Simulation summary

tetragonal GeO2
functional: DFT (PBEsol)
theoretical energy band gap: 1.87 eV
lab value: band gap = 4.6 eV (rutile, single crystal, spectroscopic ellipsometry)

tetragonal GeW2 (#139)
functional: revPBE
theoretical energy band gap: 0.00 eV